{"formula": "W2S3Te", "sg": "Pmc2_1", "case": "two-dimensional crystal, thickness 1 layer", "xc": "HSE03", "calculated direct gap E_g,dir [eV]": 1.983}
{"formula": "beta-gallium monosulfide", "sg": "P6_3/mmc", "case": "two-dimensional crystal, 3L", "measured": "bulk GaS (P63/mmc): smallest direct gap = 2.8 eV (298 K, approximate one-photon absorption edge)", "xc": "PBE0@PBE", "calculated direct gap E_g,dir [eV]": 3.589}
{"formula": "HgZnSeTe", "sg": "P3m1", "case": "(11-20) surface, thickness t = 8.6 Å", "xc": "HSE06+D3(BJ)", "calculated direct gap E_g,dir [eV]": 1.879}
{"formula": "NbS2Cl2", "sg": "C2/m", "xc": "PBE+D3(BJ)", "calculated direct gap E_g,dir [eV]": 1.332}
{"formula": "Cd2SSe", "sg": "Pmc2_1", "xc": "HSE06@PBE", "calculated direct gap E_g,dir [eV]": 1.744}
{"formula": "Li2TaNbO6", "sg": "R-3", "case": "(11-20) surface, 10.3 Å film", "xc": "DFT-PBE", "calculated direct gap E_g,dir [eV]": 3.169}
{"formula": "CsRbH2", "sg": "R-3m", "case": "(11-20) surface, thickness t = 8.6 Å", "xc": "PBE+D4", "calculated direct gap E_g,dir [eV]": 2.214}
{"formula": "indium(II) telluride", "sg": "P6_3/mmc", "case": "two-dimensional crystal, thickness 1 layer", "measured": "InTe (P63/mmc): band gap = 1.8 eV (film, 2 layers, scanning tunnelling spectroscopy)", "xc": "PBE+D3(BJ)", "calculated direct gap E_g,dir [eV]": 1.656}
{"formula": "ScAlN2", "case": "(11-20) thin film, parent-cubic {110} orientation, thickness of about 9 Å, with replacement of the outermost aluminum by indium", "xc": "DFT-HSE06", "calculated direct gap E_g,dir [eV]": 1.544}
{"formula": "SnGeO4", "sg": "I-4m2", "case": "(100) surface, thickness t = 3.9 Å", "xc": "DFT-PBEsol", "calculated direct gap E_g,dir [eV]": 2.281}
{"formula": "magnesium titanium trioxide", "case": "(0001) thin film, ca. 9 Å thick", "xc": "DFT-PBE", "calculated direct gap E_g,dir [eV]": 2.342}
{"formula": "LiBiI4", "sg": "Imma", "case": "(110) surface, thickness t = 6.3 Å", "xc": "DFT-HSE06", "remark": "doubtful: differences from other cells or methods may come from unequal k-meshes, smearings or other settings", "calculated direct gap E_g,dir [eV]": 3.030}